Calculated properties

When ZrTiGeSi3 (C2) (ε_[001] = +2.4%, uniaxial) is calculated with PET-MAD-S 1.6 (machine-learned potential), the volume is 16.0 Å3/atom.
When Si7Ge5 (Cm) is calculated with r2SCAN, the volume is 16.8 Å3/atom.
When Mg2Cd3ZnS6 (P2/m) (ε_[001] = -2%, uniaxial) is calculated with WC, the calculated smallest valence-to-conduction band gap at the same k-point is 0.874 eV.
When Pt2Ga2Sn (P-3m1) is calculated with PBEsol (remark: without LO-TO splitting), the highest Γ-point phonon frequency is 213 1/cm.
We ran r2SCAN on ScHf2NbO8 (I-4m2) and found that its average electron effective mass is 1.15 m_e.
We ran PET-OMat-S (machine-learned potential) on Ca2NiGa3Al4 (P-4m2) (remark: doubtful: the cell is unstable against strain in DFT) and found that its arithmetic mean of the Voigt and Reuss shear moduli is 12.87 GPa, its Hill-averaged Young's modulus is 36.11 GPa, its C11 is 95.47 GPa, its C12 is 36.04 GPa, its C13 is 44.38 GPa and its C33 is 124.1 GPa.
When K2LiP (Cmcm) is calculated with WC, the formation energy from the elements is -0.45 eV atom⁻¹.
Experimentally, unstrained HfSe3 (ZrSe3 type, P21/m) has an optical gap of 1.02 eV (diffuse reflectance spectroscopy). When HfSe3 (hafnium triselenide) (Cmcm) (+1% equibiaxial strain in (010)) is calculated with HSE06+D3, the calculated bandgap is 0.98 eV.
We ran SevenNet-l3i5 (machine-learned potential) on Zr4Pd5In (P4/mmm) and found that its arithmetic mean of the Voigt and Reuss shear moduli is 17.31 GPa, its Hill-averaged Young's modulus is 49.51 GPa, its C11 is 133.4 GPa, its C12 is 118.1 GPa, its C13 is 106.5 GPa and its C33 is 130.6 GPa.
When Fe2NiPt (P4/mmm) is calculated with PBEsol+DMFT, the calculated bandgap is 0.00 eV.
When unstrained CaSnO3 (R-3) is measured, the volume is 13.29 Å³/atom (diffraction). We ran r2SCAN on CaSnO3 (calcium tin oxide) (R-3) (-4.5% equibiaxial strain in (0001)) and found that its volume is 12.8 Å3/atom.
When NiPtIr6 (P4/nmm) is calculated with SevenNet-0 (machine-learned potential), the formation energy from the elements is 0.04 eV atom⁻¹.